DFT results

With rVV10, we obtain for Ga4 S2 Se1 Te1 (space group P3m1, no. 156) (biaxially strained by +1.5% in the (0001) plane, cell otherwise fixed) a lowest optical phonon at the zone centre (negative if imaginary) of 19.09 cm⁻¹. With LDA, we obtain for Al1 Ga2 N3 (space group Immm, no. 71) (uniaxial [100] strain of -3%) a computed band gap of 1.0 eV. Experimentally, Al1 Ga2 N3 (alloy, P63mc) has a band gap of 4.09 eV (film, photoluminescence peak). Calculations on ZrSi2N4 (space group Pm) (-1.2% uniaxial strain along [010]) with LDA yield a computed band gap of 1.9 eV. Calculations on Cd1 S2 Zn1 (space group P-4m2, no. 115) ((110) in-plane biaxial strain of -0.5%) with GGA-PBE yield an energy relative to the unstrained cell of 0.309 meV/atom and a mean in-plane stress, positive in tension of -0.333 GPa. With GGA-PBE, we obtain for Nb3Mn2CoB (space group Fd-3m) a largest spin moment on one atom of 2.120 μB. With LDA, we obtain for Cd1 Mg1 Te2 (space group P4/mmm, no. 123) (uniaxial [001] strain of -1%) a volume of 26 Å³ per atom. Calculations on a two-dimensional crystal of I1 Mg1 P1 Zn1 (uniaxial strain of +3% in the sheet plane, transverse to the shortest primitive vector) with LDA (remark: without LO-TO splitting) yield a highest zone-center phonon of 435 cm⁻¹. Calculations on As1 Nb4 P5 Ta2 (space group Cm, no. 8) (uniaxial [001] strain of +0.5%) with GGA-PBE yield a volume of 16 Å³ per atom.